Calculated properties

According to DFT (r2SCAN), Ba4H4At3Br (space group I4mm) has an E_form of -1.51 eV atom⁻¹.

At the MACE-MPA-0 (machine-learned potential) level, the silver gold selenide Ag3AuSe2 (space group R-3c) shows an E_form of -0.05 eV atom⁻¹. Measurements on Ag3AuSe2 (I4132) find a formation enthalpy of -77.17 kJ/mol (powder, 298.15 K, EMF of solid-state galvanic cells).

At the vdW-DF-cx level, the barium copper selenide Ba2Cu3Se5 (space group Cmmm) shows an E_form of -0.82 eV atom⁻¹.

According to r²SCAN-L, MnP-type tungsten phosphide (space group Pnma) has an E_form of -0.33 eV atom⁻¹.